In2ZnCa2 (space group C2/m) by SG4 -> volume per atom 26.1 Å^3/atom
TiZn2O4 (space group I4/mmm) by DFT (PBEsol) -> volume per atom 11.0 Å^3/atom [expt.: TiZn2O4 (P4322): volume = 10.81 Å³/atom (diffraction)]